When IrRhPt₁₀ (C2/m, monoclinic) (biaxially strained by +4.5% in the (001) plane, cell otherwise fixed) is calculated with HSE06 hybrid DFT, the computed electronic band gap is 0.00 eV. We ran HSE06 hybrid DFT on Be3ZnSeTe3 (Pm) (+2% biaxial strain in the (100) plane, other dimensions held) and found that its computed electronic band gap is 2.36 eV. When Ta₃W₅ (Cmmm, orthorhombic) is calculated with AM05, the computed electronic band gap is 0.00 eV. We ran r2SCAN meta-GGA on chalcopyrite zinc silicon nitride (at p = 5 GPa) and found that its computed electronic band gap is 3.81 eV. When HfNbC₂ (R3m, rhombohedral) is calculated with HSE12s+SOC, the computed electronic band gap is 0.00 eV. When ZrTi₂Mo (P4/mmm, tetragonal) is calculated with HSE06 hybrid DFT, the computed electronic band gap is 0.00 eV. We ran LAK on MgCd3Te4 (P-43m) and found that its computed electronic band gap is 1.58 eV. We ran HSE06 hybrid DFT on SrMg₂N₂ (P3̄m1, trigonal) (-1.5% axial strain in the [11̄00] direction) and found that its computed electronic band gap is 2.86 eV. When SnGeSi3 (R3m) is calculated with HSE06 hybrid DFT, the computed electronic band gap is 0.31 eV. When ScIn₂S₄ (Imma, orthorhombic) is calculated with optB88-vdW, the computed electronic band gap is 0.00 eV. When In3Ga3N4Sb2 (P3m1) is calculated with HSE06 hybrid DFT, the computed electronic band gap is 0.00 eV. We ran HISS+SOC on In6P2AsSb3 (P3m1) (remark: doubtful: so small a gap may close between the k-points) and found that its computed electronic band gap is 0.02 eV. We ran r2SCAN meta-GGA on PtIr (Pmmn, orthorhombic) and found that its computed electronic band gap is 0.00 eV. We ran HSE06 hybrid DFT on TaAl₄ (R3̄m, rhombohedral) and found that its computed electronic band gap is 0.00 eV. We ran r²SCAN+rVV10 on Zr₂AuCu (Pmm2, orthorhombic) and found that its computed electronic band gap is 0.00 eV. We ran WC on vacancy-ordered double perovskite rubidium hexabromotellurate and found that its computed electronic band gap is 2.06 eV. As measured, Rb2TeBr6 (Fm-3m) has a band gap of 2.19 eV (experimental optical value tabulated in a review). When Ba₂Sc₂Ag₂S₄TeSe (Amm2, orthorhombic) is calculated with evGW@r²SCAN, the computed electronic band gap is 2.30 eV. When InScO3 (P63/mmc) is calculated with HSE06 hybrid DFT, the computed electronic band gap is 3.94 eV. We ran HSE06 hybrid DFT on Zr₂Ti₂PbAs (I4mm, tetragonal) and found that its computed electronic band gap is 0.00 eV. We ran GGA-PBEsol on Nb2W3Al (R-3m) (on the lattice of Nb2V3Al) and found that its computed electronic band gap is 0.00 eV. When KBr₂ (C2/m, monoclinic) (biaxial ε∥ = +1.5%, (100) plane) is calculated with HSE06 hybrid DFT, the computed electronic band gap is 3.38 eV. We ran DD-RSH-CAM on Zn3S2Te (I-4m2) and found that its computed electronic band gap is 2.43 eV. When tetragonal zircon BVO (I4₁/amd, tetragonal) is calculated with HSE12, the computed electronic band gap is 4.10 eV. When CsBe₄P₃ (P4/mmm, tetragonal) (+2% uniaxial deformation along [100], cell otherwise fixed) is calculated with GGA-PBEsol, the computed electronic band gap is 0.59 eV. When Cu₂CdSiTe₃Se (Cm, monoclinic) is calculated with HSE06 hybrid DFT, the computed electronic band gap is 1.22 eV. We ran BEEF-vdW on SrPbWMoO₈ (I4̄, tetragonal) and found that its computed electronic band gap is 3.32 eV. When MgTi (P6̄m2, hexagonal) is calculated with TM, the computed electronic band gap is 0.00 eV. We ran HSE06 hybrid DFT on magnesium boron nitride (P4/mmm, tetragonal) and found that its computed electronic band gap is 1.25 eV. When hafnium triselenide (P2₁/m, monoclinic) ([100]–[010] shear strain: +1.5%) is calculated with r²SCAN+D3(BJ), the computed electronic band gap is 0.48 eV. Measurements on unstrained HfSe3 (ZrSe3 type, P21/m) find an optical gap of 1.02 eV (diffuse reflectance spectroscopy). When Ag2B2Te3Se (C2) is calculated with HSE06 hybrid DFT, the computed electronic band gap is 1.82 eV. When Nb₂Os (P3̄m1, trigonal) is calculated with HSE06 hybrid DFT, the computed electronic band gap is 0.00 eV. When CuGaSi₂O₆ (R32, rhombohedral) is calculated with HSEsol, the computed electronic band gap is 1.78 eV.